First-principles data

1. SiO2 (Cc): LDA volume 14.6 Å³/atom; vs experiment: volume = 14.65 Å³/atom (diffraction)